{"formula": "Ni8Al2P", "sg": "Immm", "xc": "r2SCAN", "V/N [Å³ per atom]": 11}
{"formula": "Ag5Al2Mg", "sg": "I4/mmm", "xc": "r2SCAN", "V/N [Å³ per atom]": 17}
{"formula": "CoLiO7P2", "sg": "P21", "xc": "r2SCAN+U", "V/N [Å³ per atom]": 12}
{"formula": "MgMnPd2", "sg": "P4/mmm", "xc": "r2SCAN", "V/N [Å³ per atom]": 15}
{"formula": "AgCu4Pd7", "sg": "C2/m", "xc": "r2SCAN", "V/N [Å³ per atom]": 14}
{"formula": "Ta4Zn3", "sg": "P6/mmm", "xc": "r2SCAN", "V/N [Å³ per atom]": 16}
{"formula": "Be2HgI6In2", "sg": "P-1", "xc": "r2SCAN+rVV10", "V/N [Å³ per atom]": 35}
{"formula": "CoCsO8Se2", "sg": "P-1", "xc": "r2SCAN+U", "V/N [Å³ per atom]": 16}
{"formula": "bismuth oxyfluoride", "sg": "Pnma", "lab value": "BiOF (P4/nmm): volume = 14.57 Å³/atom (diffraction)", "xc": "r2SCAN+rVV10", "V/N [Å³ per atom]": 14}
{"formula": "Cu2K2PaSe4", "sg": "C2/m", "xc": "r2SCAN+rVV10", "V/N [Å³ per atom]": 25}
{"formula": "InMgSn3", "sg": "Ama2", "xc": "r2SCAN", "V/N [Å³ per atom]": 29}
{"formula": "In4Sr5Zn", "sg": "P4/mmm", "xc": "r2SCAN", "V/N [Å³ per atom]": 33}
{"formula": "BaS4Sb2", "sg": "Cc", "lab value": "BaS4Sb2 (P21/c): volume = 26.58 Å³/atom (diffraction)", "xc": "r2SCAN+rVV10", "V/N [Å³ per atom]": 28}
{"formula": "LiSr4Ag3", "sg": "Pmm2", "xc": "r2SCAN", "V/N [Å³ per atom]": 33}
{"formula": "Fe4Pd15Zn", "sg": "P4/mmm", "xc": "r2SCAN", "V/N [Å³ per atom]": 14}
{"formula": "Nd2Ni5B4", "sg": "C2/m", "lab value": "volume = 12.45 Å³/atom (diffraction)", "xc": "r2SCAN", "V/N [Å³ per atom]": 12}